Calculated properties

We ran PBEsol on LaLuO3 (P3m1) (-2.4% biaxial strain in the (0001) plane) and found that its calculated band gap Eg is 3.99 eV. Experimentally, LaLuO3 (Pnma) has an optical gap of 5.6 eV (at an unstated temperature, on a single crystal).

When Ta2Al3C4 (P63/mmc) (+1% uniaxial strain along [1-100]) is calculated with r²SCAN, the volume per atom is 11.2 Å3/atom.